Calculated properties

NiPtK4H4 (P4/mmm), uniaxial strain ∥ [110]: -3% by MACE-MPA-0+D3(BJ) (machine-learned potential) -> volume per atom 19 Å^3/atom
Ga6NP5 (C222) by GGA-PBEsol -> volume per atom 19 Å^3/atom
rock salt barium monoselenide (Fm-3m), P = 1.5 GPa by LAK -> volume per atom 37 Å^3/atom [lab value: BaSe (Fm-3m) at ambient pressure: volume 35.94 Å³/atom (diffraction)]
Ti2HfBa3O9 (Amm2) by SevenNet-l3i5 (machine-learned potential) -> volume per atom 14 Å^3/atom
strontium cerium oxide (P3m1) by r²SCAN -> volume per atom 15 Å^3/atom
ordered TaW1.5Mo0.5N3 (P3m1), (11-20) in-plane biaxial strain of +1% by GGA-PBE -> volume per atom 12 Å^3/atom
In6ZnGeN8 (P3m1) by GGA-PBE -> volume per atom 15 Å^3/atom
SrSc2ZrO6 (R32) by SevenNet-0 (machine-learned potential) -> volume per atom 13 Å^3/atom
Li2SbNbO6 (P4/mmm) by GGA-PBEsol -> volume per atom 12 Å^3/atom
NbTiCrN3 (P-3m1), uniaxial strain ∥ [0001]: +3.6% by PET-OMat-S (machine-learned potential) -> volume per atom 10 Å^3/atom
rock-salt AgBr (Fm-3m) by r²SCAN -> volume per atom 24 Å^3/atom [lab value: volume 24.04 Å³/atom (diffraction)]
Mo2Ti (Fmmm), (010) in-plane biaxial strain of +0.5% by GGA-PBEsol -> volume per atom 15 Å^3/atom
CuAl2 (I4/mmm) by EAM (force field) -> volume per atom 13 Å^3/atom [lab value: CuAl2 (I4/mcm): volume 14.96 Å³/atom (diffraction)]
iron(III) antimonate (F222), (100) in-plane biaxial strain of +2.4% by r²SCAN -> volume per atom 13 Å^3/atom
MoW2Si4Ge2 (C2), (001) in-plane biaxial strain of -3.6% by DFT-LDA -> volume per atom 13 Å^3/atom
Ta2NbTiSi8 (C222), (010) in-plane biaxial strain of -3.6% by GGA-PBE -> volume per atom 14 Å^3/atom